Simulation summary

When MgSiO3 (R-3) is measured, the bulk modulus is 212 GPa (ilmenite, Brillouin scattering). Within r2SCAN meta-GGA, akimotoite (MgSiO3) is found to have an incompressibility of 212 GPa.
Within r2SCAN meta-GGA, MoPdSi in Pnma is found to have an incompressibility of 227 GPa.
Within r2SCAN meta-GGA, Cu3Mo2O9 in Pnma is found to have a mean surface energy of the equilibrium morphology of 0.422 J/m^2, a percentage area of the main crystallographic form in the equilibrium habit of 44 %, an ECS flatness of 1.06, an elongation of the equilibrium morphology of 1.86 and a formation energy of a 5 nm nanoparticle of -1.462 eV/atom.
Ta4GaB in P4/mcc was studied in r2SCAN meta-GGA, where its total magnetic moment per atom equals 0.00 μB/atom.
Within RPBE, the (010) surface of ZnBe2S3 in Fdd2 is found to have an energy of hydrogen adsorption with the revised Perdew–Burke–Ernzerhof (RPBE) functional of 1.79 eV.
Within r2SCAN meta-GGA, Dy6Mn23 in Fm-3m is found to have a formation energy from the elements of -0.11 eV/atom.
Within HSE06 hybrid DFT, Mo13O33 in C2 is found to have a total magnetic moment per atom of 0.00 μB/atom.
Within r2SCAN+rVV10, Pd6Al(10-14) in R-3m is found to have a surface formation energy of 1.95 J/m^2.
The (10-10) surface of NiAuIn2 in P-3m1 (no spin) was studied in r2SCAN meta-GGA, where its electron work function equals 4.01 eV.
Within r2SCAN+rVV10, high-pressure monoclinic NbS3 is found to have a formation energy from the elements of -0.97 eV/atom.
CeAg3Te3(11-23) in R-3 was studied in r2SCAN meta-GGA, where its ΔE_O* (r2SCAN) equals 0.426 eV, its energy of adsorption of OOH (r²SCAN meta-GGA) equals 2.80 eV and its difference in adsorption energy (O minus OOH) at the r2SCAN level equals -2.38 eV.
Rb2AgVTe4 in Fddd was studied in r2SCAN meta-GGA, where its G equals 7 GPa and its Young's modulus equals 17 GPa.